DFT results

Task: estimate the PBEsol+D3(BJ) result for C6H12N2O4 (P-1).
Answer: volume 7.9 Å^3/atom
As measured, C6H12N2O4 (P-1) has a volume of 8.17 Å³/atom (120 K, diffraction).

Task: estimate the PET-OMat-S (machine-learned potential) result for Cl6 Cu1 Ni1 Tl2 (No. 164).
Answer: volume 24.8 Å^3/atom

Q: What does GGA-PBEsol give for NpSi3 (P4/mmm) (+0.8% biaxial strain in the (001) plane)?
A: The volume is 15.7 Å^3/atom.

Q: What does r²SCAN give for Pt2 Si1 (No. 194)?
A: The volume is 15.0 Å^3/atom.
In the lab, Pt2 Si1 (I4/mmm) shows a volume of 15.49 Å³/atom (diffraction).

Q: What does GGA-PBEsol give for NbCrN (P4/nmm) (-0.8% biaxial strain in the (100) plane)?
A: The volume is 10.8 Å^3/atom.
Measurements on unstrained NbCrN (P4/nmm) find a volume of 11.36 Å³/atom (diffraction).

Q: What does MACE-MPA-0 (machine-learned potential) give for high-temperature La2WO6 (-0.75% biaxial strain in the (001) plane)?
A: The volume is 15.3 Å^3/atom.
Measurements on unstrained La2WO6 (Pmn21) find a volume of 15.04 Å³/atom (298 K, diffraction).

Task: estimate the PET-OMat-S+D3(BJ) (machine-learned potential) result for In3 Ru1 (No. 136) (+3% biaxial strain in the (110) plane).
Answer: volume 23.2 Å^3/atom

Task: estimate the GGA-PBEsol result for LaInS2 (R-3m) (at 1.5 GPa).
Answer: volume 26.7 Å^3/atom

Q: What does r²SCAN give for Cr1 Cu1 Ga2 Ir2 Ti2 (No. 115) (P-4m2 order with 100% unlike pairs)?
A: The volume is 14.0 Å^3/atom.

Task: estimate the GGA-PBEsol result for Nb8 Pd1 (No. 69).
Answer: volume 17.2 Å^3/atom

Task: estimate the rev-vdW-DF2 result for As2 Cu1 O6 (No. 2) (-2.4% uniaxial strain along [010]).
Answer: volume 13.7 Å^3/atom

Task: estimate the optPBE-vdW result for C2 N2 S3 (No. 62) (at 4 GPa).
Answer: volume 16.3 Å^3/atom
In experiments on C2 N2 S3 (Pnma) at ambient pressure, the volume is 19.37 Å³/atom (diffraction).

Q: What does GGA-PBEsol give for Mo15Co (Pm-3m) (-0.75% uniaxial strain along [111])?
A: The volume is 15.0 Å^3/atom.

Q: What does GGA-PBEsol give for Cd1 Fr4 P2 (No. 166)?
A: The volume is 45.0 Å^3/atom.

Q: What does MACE-MPA-0 (machine-learned potential) give for Cu7 Fe1 (No. 225)?
A: The volume is 12.1 Å^3/atom.

Task: estimate the GGA-PBEsol result for Bi1 Fe1 O6 Tl2 (No. 146) (remark: not the ground state).
Answer: volume 13.6 Å^3/atom

Task: estimate the vdW-DF2 result for As5 Ga3 In3 P1 (No. 146).
Answer: volume 28.6 Å^3/atom

Q: What does HSE give for NiAgPd2In2 (P3m1) (-2% biaxial strain in the (11-20) plane)?
A: The volume is 15.9 Å^3/atom.

Q: What does PET-OMat-S (machine-learned potential) give for Sb1 Sc3 Te2 (No. 15)?
A: The volume is 25.7 Å^3/atom.

Q: What does LDA give for CsCl-type PbS?
A: The volume is 22.2 Å^3/atom.
Measurements on PbS (Fm-3m) find a volume of 26.15 Å³/atom (diffraction).

Task: estimate the GGA-PBEsol result for Zr2Ti5C3N4 (R3m).
Answer: volume 10.3 Å^3/atom

Task: estimate the LDA result for Cs2SnF6 (Fm-3m).
Answer: volume 17.6 Å^3/atom

Q: What does GGA-PBEsol give for Ge6 Pt1 S2 Se5 (No. 12)?
A: The volume is 20.7 Å^3/atom.

Q: What does r²SCAN give for Mg2HfGeO6 (R3) (R3 order with 46% unlike pairs)?
A: The volume is 10.5 Å^3/atom.

Q: What does PET-OMat-S (machine-learned potential) give for Fe8 Hf3 Ti1 (No. 160) (-0.75% biaxial strain in the (10-10) plane)?
A: The volume is 13.6 Å^3/atom.

Task: estimate the PET-OMat-S (machine-learned potential) result for Fe3GeN (Cmcm).
Answer: volume 10.6 Å^3/atom

Task: estimate the vdW-DF2 result for Ag2 S4 Sn1 Zn1 (No. 121).
Answer: volume 25.6 Å^3/atom

Q: What does HSE give for Mo3 W4 (No. 166) (-1.2% biaxial strain in the (0001) plane)?
A: The volume is 15.4 Å^3/atom.

Q: What does SevenNet-0 (machine-learned potential) give for 211 MAX phase Ti2AlC?
A: The volume is 14.0 Å^3/atom.

Q: What does r²SCAN give for Ba2CdIn7 (P-4m2)?
A: The volume is 29.9 Å^3/atom.

Task: estimate the LDA result for B2 Br3 I3 (No. 174) (at 1 GPa).
Answer: volume 29.2 Å^3/atom

Q: What does rev-vdW-DF2 give for C2 Nb1 Si1 (No. 160)?
A: The volume is 12.7 Å^3/atom.